ScCo2B2 in Fddd, No. 70; r2SCAN+rVV10 (remark: doubtful: it includes the strain energy of another functional's geometry); ΔEf: -0.5 eV/atom
LaSc2Al3 in P4/mmm; PBEsol; ΔEf: -0.4 eV/atom
Ge3Si11 in R3m, No. 160; r2SCAN+SOC (remark: doubtful: it includes the strain energy of another functional's geometry); ΔEf: 0.0 eV/atom
Ti3Rh2NiGaAl2 in Amm2, No. 38; PBEsol; ΔEf: -0.7 eV/atom
FeCu2Zn4 in I4/mmm; PET-OMat-S (machine-learned potential); ΔEf: 0.1 eV/atom
Sr2CuZn in Amm2; LDA (remark: doubtful: it includes the strain energy of another functional's geometry); ΔEf: -0.1 eV/atom
Sc2AgZn in Cmcm; PET-OMat-S (machine-learned potential); ΔEf: -0.3 eV/atom
TiMnRhSn in F-43m; MACE-MPA-0 (machine-learned potential); ΔEf: -0.4 eV/atom
InAlB2N4 in Pmm2; PET-OMat-S (machine-learned potential); ΔEf: -0.5 eV/atom
Sc2InAlN4 in R3m, No. 160; r2SCAN; ΔEf: -1.3 eV/atom
TaNbMo4 in P-3m1, No. 164; optB88-vdW; ΔEf: -0.1 eV/atom
Ta3Se2 in I4/mmm, No. 139; PET-MAD-S 1.6 (machine-learned potential) (remark: doubtful: it includes the strain energy of another functional's geometry); ΔEf: -0.6 eV/atom
Mg2LiCuV2O8 in Amm2, No. 38; RPA@r2SCAN; ΔEf: -2.4 eV/atom
Ca4Sn2Se7S in Pm; HSE06; ΔEf: -1.4 eV/atom
TiPdNiSn in F-43m, No. 216; PBEsol; ΔEf: -0.5 eV/atom
Zn3Al5 in R-3m, No. 166; PBEsol; ΔEf: 0.0 eV/atom
LiSr2LaSe4 in P2/m, No. 10; PBEsol; ΔEf: -1.9 eV/atom
NbCu3 in I4/mmm, No. 139; HSE06 (remark: doubtful: it includes the strain energy of another functional's geometry); ΔEf: 0.2 eV/atom
Li5InO4 in C2/m; MACE-MPA-0 (machine-learned potential); ΔEf: -1.8 eV/atom
HgPb3S4 in P-43m, No. 215; PET-OMAD-S (machine-learned potential); ΔEf: -0.3 eV/atom
Sr2Au in Pnnm; vdW-DF-C09; ΔEf: -0.5 eV/atom
Co3RhO8 in R-3m, No. 166; r2SCAN (remark: doubtful: it includes the strain energy of another functional's geometry); ΔEf: -0.9 eV/atom
NbPdAl in P63/mmc; rSCAN; ΔEf: -0.5 eV/atom
Ti2NbMoN2 in Imm2, No. 44; TM (remark: doubtful: it includes the strain energy of another functional's geometry); ΔEf: -1.0 eV/atom
In2GaAsBi2 in I-4m2, No. 119; LDA; ΔEf: 0.0 eV/atom
Mg2Y in P6/mmm; MACE-MPA-0 (machine-learned potential); ΔEf: -0.1 eV/atom [expt.: Mg2Y (P63/mmc): formation enthalpy -42.61 kJ/mol, or -0.1472 eV/atom (calorimetry)]
Pt3TeSOSe3 in Cm, No. 8; r2SCAN+rVV10; ΔEf: -0.4 eV/atom
SrCuPtGa2 in I-4m2, No. 119; optB88-vdW (remark: doubtful: it includes the strain energy of another functional's geometry); ΔEf: -0.6 eV/atom
Cs4Li4PoTe3 in I4mm, No. 107; optB88-vdW (remark: doubtful: it includes the strain energy of another functional's geometry); ΔEf: -1.1 eV/atom
Bi4Se4I3Br in Cm, No. 8; r2SCAN+D4 (remark: doubtful: it includes the strain energy of another functional's geometry); ΔEf: -0.6 eV/atom
InGaAl3P5 in Imm2; r2SCAN+SOC; ΔEf: -0.6 eV/atom
Sr2Au3Ga in Pmm2, No. 25; PET-OMAD-S (machine-learned potential); ΔEf: -0.7 eV/atom